{"formula": "potassium bromoplatinite (K2PtBr4)", "sg": "#123", "experimental value": "highest zone-centre phonon = 232 cm⁻¹ (powder, far-infrared transmission)", "xc": "DFT-PBEsol", "remark": "without LO-TO splitting", "highest optical phonon frequency at Γ [cm-1]": 235}
{"formula": "Mn2SSe", "sg": "#156", "xc": "rSCAN", "remark": "not the ground state", "formation energy per atom [eV/atom]": -0.9}
{"formula": "Cd3SSeTe", "sg": "P3m1", "xc": "hybrid DFT (HSE06)", "theoretical lowest direct band-gap energy E_dir [eV]": 0.748}
{"formula": "InAl3", "sg": "#187", "case": "fixed CdAl3 cell", "xc": "DFT (r2SCAN)", "theoretical band gap [eV]": 0.0}
{"formula": "B2AsSb", "sg": "#160", "case": "-2% uniaxial strain parallel to [0001]", "xc": "HSEsol", "theoretical lowest direct band-gap energy E_dir [eV]": 2.141}
{"formula": "lutetium disilicate (Lu2Si2O7)", "sg": "#12", "xc": "DFT-PBEsol", "remark": "without LO-TO splitting", "highest optical phonon frequency at Γ [cm-1]": 1088}
{"formula": "Mn6SnBi", "sg": "#187", "case": "-3% equibiaxial strain in (11-20), other strain components zero", "xc": "DFT-PBE", "average nearest-neighbor distance ⟨d_NN⟩ [angstrom]": 2.498, "minimum distance from Sn to its nearest neighbors [angstrom]": 2.711, "distance from tin to the furthest atom in its first coordination sphere [angstrom]": 2.772}
{"formula": "W3MoFe8", "sg": "#156", "case": "(10-10) in-plane biaxial strain of +2%", "xc": "SevenNet-0 (machine-learned potential)", "atomic volume [Å³/atom]": 12}
{"formula": "Mo2Te3S", "case": "atomically thin sheet, biaxially strained in plane by +2.4%", "xc": "Stillinger-Weber (force field)", "E_strained − E_unstrained [meV/atom]": 12.02, "avg. in-plane σ_2D (tension > 0) [N/m]": 2.181}
{"formula": "Pb2ScVO6", "sg": "#38", "case": "fixed Pb2ScNbO6 cell", "xc": "DFT-PBEsol", "hole conductivity effective mass (directional harmonic mean) [m₀]": 0.629, "isotropic shear modulus μ (Hill approximation) [GPa]": 30.40, "Hill Young's modulus E_H [GPa]": 80.60, "Poisson's ratio (Voigt–Reuss–Hill average)": 0.326, "longitudinal sound speed in the polycrystalline material [km s⁻¹]": 4.001}
{"formula": "Ta3Nb3CN2", "sg": "#156", "case": "(0001) in-plane biaxial strain of -2.25%", "xc": "DFT-PBEsol", "atomic volume [Å³/atom]": 13}
{"formula": "Pb2STe", "sg": "C2", "xc": "DFT-PBEsol", "formation energy per atom [eV/atom]": -0.4}
{"formula": "In5As3Sb2", "sg": "#119", "xc": "DFT-PBEsol", "lowest Γ-point phonon frequency excluding acoustic modes (imaginary reported as negative) [cm-1]": 30.29}
{"formula": "LaScIn6", "sg": "#123", "xc": "SevenNet-l3i5 (machine-learned potential)", "atomic volume [Å³/atom]": 25}
{"formula": "AuCu3Ge4", "sg": "P2/m", "case": "+3% uniaxial strain along [100]", "xc": "DFT-PBEsol", "unit cell dimension a [angstrom]": 5.188, "unit-cell parameter b [angstrom]": 3.856, "c [angstrom]": 6.532, "ρ [g cm⁻³]": 8.618, "average nearest-neighbor distance ⟨d_NN⟩ [angstrom]": 2.498, "minimum distance from Ge to its nearest neighbors [angstrom]": 2.444}
{"formula": "ZnHfO3", "sg": "#161", "case": "+2% equibiaxial strain in (11-20), other strain components zero", "xc": "DFT-PBEsol", "remark": "doubtful: a control may not isolate what it is meant to, or may not be quite as described", "CBM effective mass [m₀]": 0.36}
{"formula": "CoPt2Ni3Si6", "sg": "P4mm", "case": "+0.5% biaxial strain in the (001) plane", "xc": "LDA (VWN)", "density of electronic states g(E) within roughly 0.4 eV on either side of the Fermi level [states/eV per atom]": 0.289}
{"formula": "Cs2SnGeI6", "sg": "#123", "case": "1.5 GPa", "xc": "PET-OMat-S+D3(BJ) (machine-learned potential)", "atomic volume [Å³/atom]": 42}
{"formula": "L12 Ni3Mn", "experimental value": "ordered moment = 3.2 μB (for Mn, ordered alloy)", "xc": "revPBE", "density of electronic states g(E) within roughly 0.2 eV on either side of the Fermi level [states/eV per atom]": 0.891, "DOS spin polarization near E_F [%]": -9.69, "highest spin magnetic moment among all atomic sites [μB]": 3.264}
{"formula": "MoReS4", "case": "atomically thin sheet", "xc": "PW91+SOC", "density of electronic states g(E) within roughly 0.2 eV on either side of the Fermi level [states/eV per atom]": 0.546}
{"formula": "Li2TaAsO6", "sg": "#146", "case": "(0001) in-plane biaxial strain of +2.4%", "xc": "DFT-PBE", "theoretical lowest direct band-gap energy E_dir [eV]": 2.976}
{"formula": "In4NAs3", "sg": "#160", "xc": "LAK", "density of electronic states g(E) within roughly 0.2 eV on either side of the Fermi level [states/eV per atom]": 0.077}
{"formula": "Nb2WMoS8", "sg": "#25", "xc": "PBE+D3(BJ)", "remark": "without LO-TO splitting", "highest optical phonon frequency at Γ [cm-1]": 420}
{"formula": "Zr5CrN6", "sg": "Pmmm", "case": "on the lattice of Zr5TiN6", "xc": "DFT-PBEsol", "net spin moment [μB per atom]": 0.2}
{"formula": "Mo3InTe3", "sg": "#176", "case": "(0001) in-plane biaxial strain of -3%", "experimental value": "unstrained Mo3InTe3 (Tl2Mo6Se6 type, P63/m): a = 9.326, c = 4.59 Å (powder, X-ray diffraction)", "xc": "DFT (r2SCAN)", "unit cell dimension a [angstrom]": 9.329, "c [angstrom]": 4.627, "ρ [g cm⁻³]": 7.480, "average nearest-neighbor distance ⟨d_NN⟩ [angstrom]": 2.823, "minimum distance from Mo to its nearest neighbors [angstrom]": 2.628, "distance from molybdenum to the furthest atom in its first coordination sphere [angstrom]": 2.886}
{"formula": "BiNbC2", "sg": "#186", "xc": "PBE+D3(BJ)", "remark": "doubtful", "c [angstrom]": 14.18}
{"formula": "CuGaI4", "sg": "P2/m", "experimental value": "CuGaI4 (I-4): volume = 35.91 Å³/atom (diffraction)", "xc": "PBE+D3(BJ)", "atomic volume [Å³/atom]": 30}
{"formula": "LiNbO3-type lithium metatantalate", "experimental value": "volume = 10.57 Å³/atom (293 K, diffraction)", "xc": "MACE-MPA-0+D3(BJ) (machine-learned potential)", "atomic volume [Å³/atom]": 11}
{"formula": "In3Ga2AlN6", "sg": "#8", "case": "+0.5% uniaxial strain parallel to [001]", "xc": "DFT-PBE", "unit cell dimension a [angstrom]": 12.42, "unit-cell parameter b [angstrom]": 3.366, "c [angstrom]": 8.114, "ρ [g cm⁻³]": 6.031, "average nearest-neighbor distance ⟨d_NN⟩ [angstrom]": 2.017, "minimum distance from N to its nearest neighbors [angstrom]": 1.911}
{"formula": "GaAlO3", "sg": "R3m", "case": "-1% uniaxial strain along [1-100]", "xc": "PBE+D3(BJ)", "atomic volume [Å³/atom]": 10}
{"formula": "chromic chloride (CrCl3)", "case": "atomically thin sheet", "xc": "DFT (LDA)", "conduction band minimum below the vacuum level [eV]": 4.8}
{"formula": "BST 50/50 (BaSrTi2O6)", "sg": "#123", "experimental value": "Ba0.5Sr0.5TiO3 (alloy, Pm-3m): optical gap = 3.2 eV (film, spin-coated at 8000 rpm on Si(100), annealed 850 C, reflectance Tauc plot)", "xc": "GW (G0W0@PBE)", "theoretical band gap [eV]": 3.1}